Simulation summary

Calculations on NiCuAl in P3m1 with PBEsol (remark: without LO-TO splitting) yield a highest phonon wavenumber at q = 0 (without LO–TO splitting) of 347 cm^-1.
Calculations on ordered Sc0.5In0.5N in P-4m2 (uniaxial strain ε = +2.4% along [001]) with PBEsol (remark: without LO-TO splitting) yield a highest phonon wavenumber at q = 0 (without LO–TO splitting) of 594 cm^-1.
Calculations on AlBNAs in R3m (biaxially strained by +2.4% in the (10-10) plane) with PBEsol (remark: without LO-TO splitting) yield a highest phonon wavenumber at q = 0 (without LO–TO splitting) of 810 cm^-1.
Calculations on Al2BP3 in P3m1 with PBEsol (remark: without LO-TO splitting) yield a highest phonon wavenumber at q = 0 (without LO–TO splitting) of 705 cm^-1.
Calculations on B1 zirconium carbide with r2SCAN (remark: without LO-TO splitting) yield a highest phonon wavenumber at q = 0 (without LO–TO splitting) of 403 cm^-1. In experiments on it, the zone-centre TO phonon is 13 THz (zone-centre optical mode, TO and LO not distinguished).
With PET-OMat-S (machine-learned potential), we obtain for LaVBN in P4/nmm (remark: without LO-TO splitting) a highest phonon wavenumber at q = 0 (without LO–TO splitting) of 962 cm^-1.
Calculations on ZrSiC2 in R3m with PBE (remark: without LO-TO splitting) yield a highest phonon wavenumber at q = 0 (without LO–TO splitting) of 748 cm^-1.
Calculations on hafnium niobium carbide (HfNbC2) in R-3m with r2SCAN (remark: without LO-TO splitting) yield a highest phonon wavenumber at q = 0 (without LO–TO splitting) of 699 cm^-1.
With PET-OMAD-S (machine-learned potential), we obtain for Ga2PBi in I-42d (remark: without LO-TO splitting) a highest phonon wavenumber at q = 0 (without LO–TO splitting) of 339 cm^-1.
Calculations on D022-Ga3Ti with PBEsol (remark: without LO-TO splitting) yield a highest phonon wavenumber at q = 0 (without LO–TO splitting) of 277 cm^-1.
With PBEsol, we obtain for rock-salt magnesium sulfide (pressurized to 15 GPa) (remark: without LO-TO splitting) a highest phonon wavenumber at q = 0 (without LO–TO splitting) of 343 cm^-1. In experiments on MgS (Fm-3m) at ambient pressure, the highest zone-centre phonon is 240 cm⁻¹ (infrared spectroscopy).
With PBEsol, we obtain for B2 RhY in Pm-3m (remark: without LO-TO splitting) a highest phonon wavenumber at q = 0 (without LO–TO splitting) of 146 cm^-1.
With PBEsol, we obtain for zinc-blende gallium arsenide in F-43m (pressurized to 6 GPa) (remark: without LO-TO splitting) a highest phonon wavenumber at q = 0 (without LO–TO splitting) of 287 cm^-1. When GaAs (F-43m) at ambient pressure is measured, the highest zone-centre phonon is 269 cm⁻¹ (far-infrared ellipsometry).
Calculations on calcite-type zinc carbonate with PET-OMAD-S (machine-learned potential) (remark: without LO-TO splitting) yield a highest phonon wavenumber at q = 0 (without LO–TO splitting) of 1392 cm^-1. In experiments on it, the highest zone-centre phonon is 1408 cm⁻¹ (powder, Raman).
Calculations on B2AsSb in P-4m2 (biaxially strained by +2.4% in the (001) plane) with PBEsol (remark: without LO-TO splitting) yield a highest phonon wavenumber at q = 0 (without LO–TO splitting) of 644 cm^-1.
With PET-MAD-S 1.6 (machine-learned potential), we obtain for Ag2CuIn in I-4m2 (remark: without LO-TO splitting) a highest phonon wavenumber at q = 0 (without LO–TO splitting) of 169 cm^-1.
Calculations on gamma-TiAl in P4/mmm with LDA (remark: without LO-TO splitting) yield a highest phonon wavenumber at q = 0 (without LO–TO splitting) of 317 cm^-1.
With PET-OMAD-S (machine-learned potential), we obtain for tin mercury sulfide (SnHgS2) in P-4m2 (remark: without LO-TO splitting) a highest phonon wavenumber at q = 0 (without LO–TO splitting) of 234 cm^-1.
With PBEsol, we obtain for alpha-tantalum hemicarbide in P-3m1 (biaxially strained by -2.4% in the (0001) plane) (remark: without LO-TO splitting) a highest phonon wavenumber at q = 0 (without LO–TO splitting) of 698 cm^-1.
With PBEsol, we obtain for CaAl2Si2-type BaMg2As2 in P-3m1 (remark: without LO-TO splitting) a highest phonon wavenumber at q = 0 (without LO–TO splitting) of 266 cm^-1.
With PBEsol, we obtain for CdPd intermetallic in P-6m2 (remark: without LO-TO splitting) a highest phonon wavenumber at q = 0 (without LO–TO splitting) of 204 cm^-1.
Calculations on PtRhCu6 intermetallic in P-6m2 with PBEsol (remark: without LO-TO splitting) yield a highest phonon wavenumber at q = 0 (without LO–TO splitting) of 257 cm^-1.
Calculations on NiSe2 in Pa-3 with PET-OMAD-S (machine-learned potential) (remark: without LO-TO splitting) yield a highest phonon wavenumber at q = 0 (without LO–TO splitting) of 220 cm^-1.
With PBE, we obtain for sphalerite zinc selenide (biaxially strained by +2.4% in the (001) plane) (remark: without LO-TO splitting) a highest phonon wavenumber at q = 0 (without LO–TO splitting) of 206 cm^-1. In experiments on unstrained ZnSe (zinc blende, F-43m), the highest zone-centre phonon is 205 cm⁻¹ (powder, 300 K, Raman scattering).